Simulation summary

Cs<sub>2</sub>LaLuS<sub>4</sub> (P-3m1) by HSE06 -> calculated minimum direct band gap 3.49 eV
TlInSe<sub>2</sub> (R-3m) by HSE06 -> calculated minimum direct band gap 1.07 eV [lab value: TlInSe2 (TlSe type, I4/mcm): smallest direct gap = 1.36 eV (single crystal, forbidden direct transition, extrapolated to zero pressure, optical absorption)]
Rb2CS3 (Fmm2) by HSE06 -> calculated minimum direct band gap 2.71 eV
CoSc<sub>3</sub>O<sub>6</sub> (R3) by HSE06 -> calculated minimum direct band gap 4.42 eV
cubic Na<sub>3</sub>PS<sub>4</sub> by HSE06 -> calculated minimum direct band gap 3.24 eV [lab value: Na3PS4 (P-421c): band gap = 4.05 eV (powder, UV-vis diffuse reflectance)]
B2BaO6Th (No. 148) by r2SCAN -> calculated minimum direct band gap 5.09 eV
chalcopyrite CuBS<sub>2</sub> by HSE06 -> calculated minimum direct band gap 2.75 eV [lab value: optical gap = 3.61 eV (at an unstated temperature, by diffuse reflectance, on a powder)]
CuTeSCl (P21/c) by HSE06 -> calculated minimum direct band gap 2.13 eV